Compound  Space group  System  Method  Remark  Result  observed
AgAl3Ti2  P3m1  (11-20) facet, 4.4 Å film  PBEsol  -  electronic density of states near the Fermi level (within about 0.2 eV) 0.874 states/eV per atom  -
Cu2Mg3Rh  P-3m1  (10-10) facet, 15.2 Å film  r2SCAN+D3(BJ)-ATM  -  electron work function 3.81 eV  -
Cu2Al2S3Te  C2  -  PET-MAD-S 1.6 (machine-learned potential)  -  incompressibility 73 GPa  -
AgBaInMg2  I4mm  -  HSE06  -  E_form -0.27 eV atom⁻¹  -
IrP2  P21/c  Ni substituting for Ir, 1 in 12  vdW-DF-cx  -  calculated occupied-unoccupied gap 0.000 eV  -
Al2AuTi3  Cmmm  (100) facet, 5.8 Å film  r²SCAN  -  mean nearest-neighbour (NN) spacing 2.718 angstrom; geometric slab thickness excluding atomic radii 3.916 angstrom; minimum interatomic distance 2.676 angstrom  -
TaB2  P-3m1  Ga substituting for Ta, 1 in 18  MS0  doubtful: it includes the strain energy of another functional's geometry  substitution energy E_sub 3.53 eV  -
MgO8Sc4Zn  R3m  neutral point defect V_Sc (6-fold site), 28-atom cell  PBEsol  -  calculated width of the largest electronic gap close to EF 3.598 eV; calculated occupied-unoccupied gap 0.000 eV  -
V (vanadium metal)  Fd-3m  (001) facet, 4.6 Å film  r²SCAN  -  calculated band gap Eg 0.00 eV  bulk V (Im-3m): band gap 0 eV (a metal, no gap)
In2S4Sc  Imma  point defect Sn_In (4-fold site), 1 in 8  r²SCAN  -  electronic density of states near the Fermi level (within about 0.4 eV) 0.267 states/eV per atom  -
Sr2PdCu4Sb3  P-4m2  -  r²SCAN  -  cell length a 4.436 angstrom; c 10.70 angstrom  -
TlSe-type thallium monosulfide  -  (101) facet, 10.2 Å film  r²SCAN  -  mean nearest-neighbour (NN) spacing 2.619 angstrom; geometric slab thickness excluding atomic radii 9.810 angstrom; minimum interatomic distance 2.450 angstrom  -
Ag2AlTe3  Cc  neutral point defect V_Te (site 3 of 3), 36-atom cell  PBEsol  -  average displacement of first-nearest-neighbor atoms away from the defect site 0.970 angstrom; largest displacement of a host atom 1.586 angstrom  -
Cl5ILi4Tl2  I-42m  -  r²SCAN  -  incompressibility 23 GPa  -
MoPd2Si3  Pmc2_1  -  PET-OMAD-S (machine-learned potential)  -  modulus of rigidity (Hill average) 90.35 GPa; E_VRH 233.0 GPa; νH 0.289; polycrystalline longitudinal elastic wave velocity vl 6.342 km s⁻¹; transverse sound velocity vt of the polycrystalline aggregate 3.452 km s⁻¹; ΘD (elastic) 471.8 K  -
Ta5Mn4Fe  P4/mmm  (110) surface, 8.6 Å film  HISS  -  electron work function 4.77 eV  -